DFT results

Within PBEsol, ordered Mg0.75Zn0.25Te in P-43m, #215 is found to have a lowest zone-center optical phonon frequency (negative if imaginary) of 50.23 cm⁻¹, a Tr(κL)/3 at 300 K of 8.504 W/m-K and an orientation-averaged phonon thermal conductivity at 300 K for isotopically pure material of 8.771 W/m-K.
Within r2SCAN, Cu2CdGeSe3S in P1 is found to have a heat of formation of -0.43 eV atom⁻¹.
Within PBEsol, Ni2LuSi2 in I4/mmm, #139 (uniaxial strain ε = +2% along [100]) is found to have a mean density of states in a window of roughly ±0.2 eV centred on EF of 0.586 states/eV per atom, a strain-induced change in total energy of 3.183 meV/atom and a σ_uniaxial (tensile > 0) of 3.784 GPa.
Within r2SCAN, Mo2W in P4/mmm, #123 is found to have a phonon-limited basal-plane resistivity at 300 K of 6.363 μΩ·cm, a 300 K lattice-scattering resistivity along c of 6.628 μΩ·cm, an electron-phonon mass enhancement parameter λ of 0.370 and an electron mean free path (EMFP) at 300 K of 12.96 nm.
AlGaB2N4 in Amm2, #38 was studied in MACE-MPA-0+D3(BJ) (machine-learned potential), where its lowest zone-center optical phonon frequency (negative if imaginary) equals 190.8 cm⁻¹.
WNbCSi in Pmm2 was studied in PBEsol (remark: without LO-TO splitting), where its highest-frequency Γ mode without LO–TO splitting equals 658 cm⁻¹.
Within PBEsol, MgZr3 in I4/mmm (remark: without LO-TO splitting) is found to have a highest-frequency Γ mode without LO–TO splitting of 270 cm⁻¹.
BiLaSr2O6 in R-3, #148 was studied in HSE06, where its theoretical bandgap equals 3.94 eV.
Ba3MoO6 in R-3 was studied in HSE06, where its cell volume per atom equals 18.2 Å³/atom.
Zr2HfS6 in P-31m, #162 was studied in HSE06+D3(BJ), where its cell volume per atom equals 21.3 Å³/atom.
AuPSeS in P1, #1 was studied in rev-vdW-DF2 (remark: doubtful: it includes the strain energy of another functional's geometry), where its heat of formation equals -0.08 eV atom⁻¹.
Ga3AlAg6Sr2 in P-6m2, #187 was studied in MACE-MPA-0 (machine-learned potential), where its cell volume per atom equals 21.6 Å³/atom.
SiC in Ama2, #40 was studied in r2SCAN, where its cell volume per atom equals 11.2 Å³/atom. Experimentally, SiC (24-layer polytype, R3m) has a volume of 10.37 Å³/atom (diffraction).
Al2CuAsS2 in I-4m2, #119 was studied in PBEsol (remark: without LO-TO splitting), where its highest-frequency Γ mode without LO–TO splitting equals 447 cm⁻¹.
Within r2SCAN, PtIr2Cu3 in P-6m2 (on the lattice of PtNi2Cu3) (remark: without LO-TO splitting) is found to have a highest-frequency Γ mode without LO–TO splitting of 304 cm⁻¹.
AlIn3PN3 in P3m1, #156 was studied in LDA, where its cell volume per atom equals 16.2 Å³/atom.